Computed values

Task: estimate the PBEsol result for a (100) slab of Li2ZrO3 (lithium zirconate) (Cmmm, No. 65) (thickness t = 10.5 Å).
Answer: electron affinity (EA) 2.46 eV

Task: estimate the PBEsol result for the Zr_Al defect in 2H-copper aluminum oxide (on 1 of 8 sublattice sites).
Answer: calculated max. energy gap near EF 1.726 eV and calculated energy separation between the highest filled and lowest empty states 0.000 eV

Task: estimate the HSE06 result for the (010) surface of FrSeO2F (P21/m) (9.9 Å film).
Answer: electron affinity (EA) 2.28 eV

Task: estimate the r2SCAN result for a (101) thin film of FePt4Pd (thickness ~11 Å, Ni replacing the outermost Pt atoms).
Answer: E_vac − EF 4.53 eV

Q: What does HSE06 give for the (101) surface of RhCu (I41/amd) (9.9 Å film)?
A: The calculated E_gap is 0.00 eV.

Q: What does r2SCAN give for a (110) slab of ordered In0.5Ga0.5Sb (Pmc21, No. 26) (thickness t = 3.9 Å)?
A: The calculated minimum direct band gap is 1.760 eV.
Experiment gives bulk In0.5Ga0.5Sb (alloy, F-43m) a band gap of 0.34 eV.

Task: estimate the r2SCAN+rVV10 result for a neutral F vacancy (1-fold site) in Pb7F12Cl2 (P-6) (42-atom cell, from the pure elements).
Answer: E_form 5.40 eV

Task: estimate the rev-vdW-DF2 result for Sr2RuGaN (P4/mmm, No. 123).
Answer: density of states within about 0.4 eV of the Fermi energy 0.500 states/eV per atom

Q: What does r2SCAN-L give for Ru substituting for Zr in monoclinic ZrO2 (P21/c) (1 in 8) (remark: doubtful: it includes the strain energy of another functional's geometry)?
A: The energy of substitution is 8.66 eV.

Task: estimate the r2SCAN result for a (11-20) thin film of LiCrSe2 (around 7 Å thick, {110} surface in the parent cubic setting, substitutional Cu on the outermost Li sites).
Answer: ionization potential (IP) 5.27 eV

Task: estimate the PBEsol result for a (010) slab of Cd2ZnSe3 (Imm2, No. 44) (thickness t = 18.9 Å).
Answer: electron affinity (EA) 4.56 eV

Task: estimate the PBEsol+DMFT result for Co2AlSi (Fm-3m, No. 225).
Answer: largest local d moment surviving at long times in the paramagnet 0.300 μ_B and largest instantaneous d-electron local moment 1.322 μ_B

Task: estimate the r2SCAN result for a (110) slab of AcOH (F-43m, No. 216) (thickness t = 8.3 Å).
Answer: ionization potential (IP) 4.33 eV

Task: estimate the PET-OMat-S (machine-learned potential) result for C substituting for S in La3Bi2S (P-3m1) (1 in 4).
Answer: energy of substitution 4.72 eV

Task: estimate the HSE06 result for the V_Ni^{×} defect in BaCa2LaNi (P4/mmm, No. 123) (30 atoms/cell).
Answer: density of states within about 0.4 eV of the Fermi energy 0.744 states/eV per atom

Q: What does MACE-MPA-0 (machine-learned potential) give for CoPtCuAl5 (P4mm, No. 99)?
A: The atomic volume is 14.0 A^3/atom.

Task: estimate the r2SCAN+D3(BJ) result for a (010) slab of SrYCuS3 (P21/m, No. 11) (thickness t = 5.8 Å) (remark: doubtful: it includes the strain energy of another functional's geometry).
Answer: E_surf 1.15 J/m2

Task: estimate the r2SCAN+rVV10 result for the (001) surface of PtNi2B (Cmcm) (10.5 Å film).
Answer: E_surf 2.43 J/m2

Q: What does PBEsol give for Rb2SnSb2 (C2/c, No. 15)?
A: The calculated max. energy gap near EF is 0.562 eV and the calculated energy separation between the highest filled and lowest empty states is 0.562 eV.

Task: estimate the vdW-DF-cx result for the V_Sn^{×} defect in ordered Sn0.125Ge0.75Si0.125 (R3, No. 146) (32 atoms/cell).
Answer: density of states within about 0.4 eV of the Fermi energy 0.267 states/eV per atom

Q: What does HSE06 give for CsRbH2Cl4 (I422, No. 97)?
A: The second-order elastic constant C44 is 4.41 GPa, the Poisson's ratio (Voigt–Reuss–Hill average) is 0.303, the vL (polycrystal) is 2.702 km/s, the S-wave velocity of the polycrystalline material is 1.435 km/s and the Debye temperature derived from elastic moduli is 154.8 K.

Task: estimate the PBEsol+D3(BJ) result for CsIO3 (cesium iodate) (Pmn21, No. 31).
Answer: calculated E_gap 2.96 eV
Measurements on CsIO3 (R3m) find a band gap of 4.2 eV (powder).

Q: What does r2SCAN give for a (11-20) slab of AgInSe2 (silver indium selenide) (P3m1, No. 156) (thickness t = 8.6 Å)?
A: The calculated E_gap is 1.06 eV.
In the lab, bulk AgInSe2 (chalcopyrite, I-42d) shows a band gap of 1.23 eV.

Q: What does LDA give for a (110) slab of NiCuAl2 (Fm-3m, No. 225) (thickness t = 10.3 Å) (remark: doubtful: it includes the strain energy of another functional's geometry)?
A: The E_surf is 1.58 J/m2.

Q: What does PBEsol give for the Yb_Mg^{×} defect in YbMgSn (P31m, No. 157) (27-site supercell, all Δμ = 0 relative to the elemental phases)?
A: The E_form is 0.22 eV.

Task: estimate the r2SCAN result for TaVCo (P4/nbm, No. 125).
Answer: a-axis length 5.895 Å, unit-cell edge length c 9.623 Å, crystal density 11.55 g/cm3, average nearest-neighbor distance 2.451 Å and average distance from Co to its 10 nearest neighbors 2.499 Å

Q: What does LDA (VWN) give for the Co_Ti defect in Cu3Au-type TiPt3 (on 1 of 8 sublattice sites) (remark: doubtful)?
A: The density of states within about 0.4 eV of the Fermi energy is 0.641 states/eV per atom.

Task: estimate the r2SCAN+rVV10 result for the S_O defect in Sr2ZrMnO6 (Fm-3m, No. 225) (on 1 of 24 sublattice sites) (remark: not the ground state).
Answer: calculated max. energy gap near EF 1.645 eV and calculated energy separation between the highest filled and lowest empty states 1.645 eV

Q: What does HSE12s give for the (110) surface of Sc2HfGa (P4/mmm) (9.0 Å film) (remark: doubtful: it includes the strain energy of another functional's geometry)?
A: The E_surf is 1.34 J/m2.

Q: What does MACE-MPA-0 (machine-learned potential) give for AlSiO3 (P-31m, No. 162)?
A: The atomic volume is 11.5 A^3/atom.

Q: What does r2SCAN give for a (11-20) film of PtFeO2 (about 8 Å thick (on the ordered crystal's own axes), with Ni for the outermost Fe) (remark: doubtful: the cells may be in different spin or electronic states, so their differences needn't come from the stated change)?
A: The E_vac − EF is 4.54 eV.

Task: estimate the r2SCAN result for Pt substituting for Ag (4-fold site) in LaAg2Al2 (Cmme) (1 in 12).
Answer: density of states within about 0.4 eV of the Fermi energy 0.556 states/eV per atom